DFT results

Task: estimate the DFT (PBE) result for PbSi2Ge3 (#8) ((100) in-plane biaxial strain of +1.5%).
Answer: volume 25.8 Å³/atom

Q: What does PBE+D3(BJ) give for TaSSe (#160)?
A: The volume is 20.3 Å³/atom.

Q: What does PET-MAD-S 1.6 (machine-learned potential) give for GeBi2SeTe3 (#44)?
A: The volume is 33.4 Å³/atom.

Q: What does revPBE give for Ba2SrTi3O9 (#99) ((001) in-plane biaxial strain of -2.4%)?
A: The volume is 13.6 Å³/atom.

Q: What does DFT (PBE) give for Ag9InSnSb (#99)?
A: The volume is 19.4 Å³/atom.

In the lab, WS2 (R3m) shows a volume of 17.74 Å³/atom (diffraction).
Q: What does DFT-LDA give for 3R-WS2?
A: The volume is 17.0 Å³/atom.

Q: What does rev-vdW-DF2 give for MoReSe3Te (P3m1) (at 6 GPa)?
A: The volume is 19.6 Å³/atom.

Task: estimate the CHGNet 0.3.0 (machine-learned potential) result for Pb2HfNbO6 (#123) ((100) in-plane biaxial strain of +2.25%).
Answer: volume 14.5 Å³/atom

Task: estimate the DFT (PBE) result for CaNi4Sb12 (#204).
Answer: volume 23.8 Å³/atom

Task: estimate the r2SCAN+rVV10 result for SnSi11 (#5).
Answer: volume 21.0 Å³/atom

Task: estimate the r2SCAN+rVV10 result for ReW3Se4Te4 (P3m1).
Answer: volume 23.1 Å³/atom

Q: What does PET-MAD-S 1.6 (machine-learned potential) give for CsRbGe2I6 (#6)?
A: The volume is 44.5 Å³/atom.